Computed values

Within SCAN, NaNbO$_3$ (P4mm, #99) is found to have a volume of 12.7 Å³ per atom. Measurements on NaNbO3 (Pbcm) find a volume of 11.88 Å³/atom (diffraction).
ilmenite-type ZnTiO3 (R-3) (+1.2% biaxial strain in the (0001) plane) was studied in DFT (r2SCAN), where its volume equals 10.4 Å³ per atom.
Hg$_2$Cd$_3$S$_4$Se (R3m, #160) ((0001) in-plane biaxial strain of +3%) was studied in Stillinger-Weber (force field), where its volume equals 26.5 Å³ per atom.
Within DFT (r2SCAN), CaSi$_2$Al$_2$ (P4/nmm, #129) is found to have a volume of 19.9 Å³ per atom. As measured, CaSi2Al2 (P-3m1) has a volume of 21.11 Å³/atom (diffraction).
Within DFT (r2SCAN), TaNb$_3$As$_2$P$_2$ (Cm, #8) ((001) in-plane biaxial strain of -1.2%) is found to have a volume of 16.5 Å³ per atom.
Within DFT (r2SCAN), CaLi$_2$In (Fm$\bar{3}$m, #225) is found to have a volume of 22.1 Å³ per atom.
Sc$_4$TiO$_8$ (C2/m, #12) ((010) in-plane biaxial strain of +1.5%) was studied in hybrid DFT (HSE06), where its volume equals 12.4 Å³ per atom.
Within TM, Mg$_6$In$_2$N (P4/mmm, #123) is found to have a volume of 18.7 Å³ per atom.
Sb$_3$S$_2$ (R$\bar{3}$m, #166) was studied in PET-OMAD-S (machine-learned potential), where its volume equals 24.8 Å³ per atom.
W$_5$Ag (Cmmm, #65) was studied in EAM (force field), where its volume equals 16.4 Å³ per atom.
Within HSEsol, Ti (P6/mmm, #191) (uniaxial strain ∥ [0001]: -1.5%) is found to have a volume of 16.3 Å³ per atom. Experimentally, unstrained Ti (P63/mmc) has a volume of 17.64 Å³/atom (diffraction).
Within HSEsol+SOC, Ti$_3$W (Immm, #71) is found to have a volume of 16.3 Å³ per atom.
Within MS0, SnGeSSe (R3m, #160) ((0001) in-plane biaxial strain of +4.5%) is found to have a volume of 24.7 Å³ per atom.
Within MACE-MPA-0 (machine-learned potential), PbO (Imm2, #44) ((001) in-plane biaxial strain of +0.8%) is found to have a volume of 22.7 Å³ per atom. In the lab, unstrained PbO (P4/nmm) shows a volume of 19.83 Å³/atom (295 K, diffraction).
Within DFT (r2SCAN), NiAgIn$_4$ (P4/mmm, #123) (under 1.5 GPa) is found to have a volume of 21.2 Å³ per atom.
Within PET-OMat-S (machine-learned potential), D022 TaNi$_3$ ((100) in-plane biaxial strain of -2.4%) is found to have a volume of 12.1 Å³ per atom. Measurements on unstrained TaNi3 (I4/mmm) find a volume of 12.26 Å³/atom (diffraction).